DFT results

| Crystal | Space group | System | lab value | Theory | Remark | Result |
|---|---|---|---|---|---|---|
| hexagonal N2NiW | P6_3/mmc | spin-unpolarized | - | r²SCAN | - | formation energy per atom -0.22 eV atom⁻¹ |
| tetragonal AlF5Tl2 | P4/mbm | - | - | HSE | - | calculated bandgap 4.96 eV |
| cubic Fe2TiZn | Fm-3m | - | - | r²SCAN | - | cell volume per atom 13.4 Å³ per atom |
| orthorhombic AuBiRb2 | Cmcm | - | - | r2SCAN+rVV10 | - | crystal density 6.28 g/cc; E_compound − E_competing phases -31 meV/atom; E_coh 2.49 eV atom⁻¹ |
| NiB | P63/mmc | - | - | r²SCAN | - | modulus of rigidity 78 GPa; Young's modulus 212 GPa |
| AgCoF6 | P-1 | - | - | r2SCAN+rVV10 | - | formation energy per atom -1.68 eV atom⁻¹ |
| Rb2CuP3S9 | P1 | - | - | r²SCAN | - | cell volume per atom 28.3 Å³ per atom |
| Li2ReCl6 | C2/m | - | - | r2SCAN+rVV10 | - | site magnetic moment (max.) 1.60 μ_B; μ_0M_s 0.00 T; energy of the lowest non-ferromagnetic order relative to the ferromagnetic state -14 meV per magnetic atom |
| tetragonal Br2CrCsI | P4/mmm | - | - | r2SCAN+U+rVV10 | - | magnetic moment per atom 0.80 Bohr magnetons per atom |
| cubic Co2ScTi | Fm-3m | - | - | r²SCAN | - | crystal density 6.10 g/cc; E_coh 4.88 eV atom⁻¹; total density of states (TDOS) at EF 0.36 per eV per atom |
| CaCu3Co4O12 | Im-3 | - | - | r2SCAN+U | - | formation energy per atom -1.21 eV atom⁻¹ |
| monoclinic FeSi2U | P2_1/m | - | - | r²SCAN | - | crystal density 9.00 g/cc; E_coh 5.31 eV atom⁻¹; total density of states (TDOS) at EF 0.22 per eV per atom |
| triclinic Br11Cu2Li4Na3 | P-1 | - | - | r²SCAN | - | crystal density 3.54 g/cc; E_compound − E_competing phases 43 meV/atom; E_coh 2.93 eV atom⁻¹ |
| orthorhombic AuBeKS2 | Cmme | - | - | HSEsol | - | calculated bandgap 1.74 eV |
| monoclinic I2MgO8 | P2 | - | - | r²SCAN | - | formation energy per atom -0.61 eV atom⁻¹ |
| monoclinic AgAu2KSe2 | C2/m | temperature: 300, doping: 20 | - | a constant relaxation time in r2SCAN with spin-orbit coupling | - | Seebeck coefficient at room temperature and an electron concentration of 10²⁰ cm⁻³ in the constant relaxation time approximation -69 μV K⁻¹; thermopower at room temperature for hole doping of 10²⁰ cm⁻³ within the constant scattering time approximation 95 μV K⁻¹ |
| orthorhombic Co3Ge5La2 | Ibam | spin-unpolarized | - | GGA-PBE | - | cell volume per atom 17.7 Å³ per atom |
| monoclinic Mo3O9Rb | C2/m | - | - | r2SCAN+rVV10 | - | magnetic moment per atom 0.00 Bohr magnetons per atom |
| tetragonal Cl6GaRb2Sc | I4/m | - | - | r2SCAN+rVV10 | - | formation energy per atom -2.12 eV atom⁻¹ |
| BaLa2S4 | I-42d | - | - | r2SCAN+rVV10 | - | formation energy per atom -2.52 eV atom⁻¹ |
| rhombohedral As2BeK4 | R-3m | - | volume = 34.33 Å³/atom (diffraction) | HSE | - | cell volume per atom 34.5 Å³ per atom |
| tetragonal KLiNiSe2 | I-4m2 | - | - | r2SCAN+rVV10 | - | formation energy per atom -0.94 eV atom⁻¹ |
| hexagonal CsTe | P-62m | - | - | GGA-PBE | - | cell volume per atom 55.4 Å³ per atom |
| Ca2CrWO6 | C2/m | - | - | r²SCAN | - | site magnetic moment (max.) 2.18 μ_B; μ_0M_s 0.21 T; unsigned degree of spin polarisation at EF 100 %; energy of the lowest non-ferromagnetic order relative to the ferromagnetic state 67 meV per magnetic atom |
| orthorhombic Pb2S4ScTl | Cmmm | - | - | r2SCAN+rVV10 | - | crystal density 6.67 g/cc; E_compound − E_competing phases 27 meV/atom; E_coh 4.25 eV atom⁻¹ |
| trigonal AsLiMn4S3 | P3m1 | - | - | r²SCAN | - | crystal density 3.62 g/cc; E_coh 3.85 eV atom⁻¹ |
| LaZn2 | Imma | - | volume = 23.00 Å³/atom (diffraction) | GGA-PBE | - | cell volume per atom 22.5 Å³ per atom |
| LaNi4Sb12 | Im-3 | - | - | r²SCAN | - | bulk elastic modulus 79 GPa |
| monoclinic Cu4NiO5 | C2/m | - | - | r²SCAN | - | formation energy per atom -0.73 eV atom⁻¹ |
| rhombohedral BPt9 | R3m | - | - | GGA-PBE | - | cell volume per atom 14.8 Å³ per atom |
| tetragonal CoFe3Mn | P4/mmm | - | - | r²SCAN | the magnetic order is undecided | magnetic moment per atom 2.27 Bohr magnetons per atom |
| rhombohedral Bi3O6Y | R-3 | - | - | r²SCAN | - | crystal density 7.79 g/cc; E_compound − E_competing phases 88 meV/atom; E_coh 4.66 eV atom⁻¹ |